DFT results

ScRuSi(10-10) surface (#189), 5.9 Å thick film by hybrid DFT (HSE06) => calculated band-gap energy 0.00 eV; vs experiment: bulk ScRuSi (Pnma): band gap 0 eV (a metal, no gap)
ordered Mg$_{0.25}$Cd$_{0.75}$S$_{0.5}$Te$_{0.5}$ (#8) by hybrid DFT (HSE06) => calculated band-gap energy 1.72 eV
ordered ZrMo$_{0.5}$W$_{1.5}$O$_8$ (#1) by hybrid DFT (HSE06) => calculated band-gap energy 4.57 eV
Sr$_2$LaFeO$_6$ (#225) by hybrid DFT (HSE06) (remark: not the ground state; doubtful: two programs disagree under PBEsol) => calculated band-gap energy 2.13 eV
La$_2$RhGa(010) surface (#11), 3.9 Å thick film by DFT (r2SCAN) => calculated band-gap energy 0.00 eV
ZrS$_3$ (#11), 2D sheet, 1-layer slab by HISS => calculated band-gap energy 2.42 eV; vs experiment: bulk ZrS3 (P21/m): band gap 1.91 eV
BaNiSi (#129) by DFT (r2SCAN) => calculated band-gap energy 0.00 eV
LiCaAs (Pnma), (001) surface, 7.8 Å film by hybrid DFT (HSE06) => calculated band-gap energy 1.26 eV
TaSiP(100) surface (#129), 8.5 Å thick film by HISS => calculated band-gap energy 0.00 eV
paramontroseite VO2 (Pnma), (100) surface, 18.5 Å film by hybrid DFT (HSE06) => calculated band-gap energy 0.00 eV; vs experiment: bulk VO2 (monoclinic): band gap 0.6 eV (semiconducting phase, approximate value)
Ca4LaSe5, (001) film, about 15 Å thick ({100} on the underlying cubic axes), with Mg for the outermost Ca by HSEsol+SOC => calculated band-gap energy 0.00 eV
Ca, (0001)-oriented film, ~13 Å thick by EV93 => calculated band-gap energy 0.00 eV
PoGa2Se4 (I4/m) by LAK => calculated band-gap energy 1.79 eV
CsGeBiBr$_6$(11-20) surface (#149), 3.6 Å thick film by hybrid DFT (HSE06) => calculated band-gap energy 3.30 eV
RbPbTlBr$_6$(11-20) surface (#149), 3.8 Å thick film by hybrid DFT (HSE06) => calculated band-gap energy 3.13 eV
P$_2$S$_3$ (#31), 2D sheet, 4 layers thick by HSE12s => calculated band-gap energy 3.41 eV
AgGaOS(001) surface (#14), 14.6 Å thick film by hybrid DFT (HSE06) => calculated band-gap energy 2.50 eV
Ta2Pd (Fmmm) by HSE12 => calculated band-gap energy 0.00 eV
In$_4$AlN$_2$As$_3$(11-20) surface (#160), 3.9 Å thick film by HSE12 => calculated band-gap energy 2.75 eV
PtFeO2, (11-20) film, about 8 Å thick (on the ordered crystal's own axes) by HSE03 => calculated band-gap energy 0.00 eV
WRh$_2$Co(010) surface (#40), 9.2 Å thick film by hybrid DFT (HSE06) => calculated band-gap energy 0.00 eV
AlOCl (#29) by HSE06+D3 => calculated band-gap energy 5.69 eV
3R-AgAlO$_2$ by DD-PBE0 => calculated band-gap energy 3.07 eV; vs experiment: band gap 3.2 eV (3-layer polytype, powder, diffuse reflectance)
InGa$_2$TeSe$_2$ (#8), 2D sheet, 2 layers thick by DFT (LDA) => calculated band-gap energy 0.89 eV
Mg5Pt2 (C2/c) by mTASK => calculated band-gap energy 0.00 eV
BaMg, (101)-oriented film, thickness ~12 Å, La replacing the outermost Ba atoms by v2-sregTM => calculated band-gap energy 0.00 eV
TlSbTeO$_6$(11-20) surface (#149), 5.3 Å thick film by HISS => calculated band-gap energy 4.03 eV
PtAg$_3$HgCu$_3$ (#47) by hybrid DFT (HSE06) => calculated band-gap energy 0.00 eV
Sr$_2$Au$_2$Sb (#71) by DFT (r2SCAN) => calculated band-gap energy 0.00 eV
Bi$_3$SbAs$_4$Se$_4$ (#8) by GAM => calculated band-gap energy 0.00 eV
MoRuGe (P-6m2), (11-20) surface, 8.4 Å film by r2SCAN+D3(BJ)+SOC => calculated band-gap energy 0.00 eV
Sc3TiIr4 (P4/mmm) by BLYP => calculated band-gap energy 0.00 eV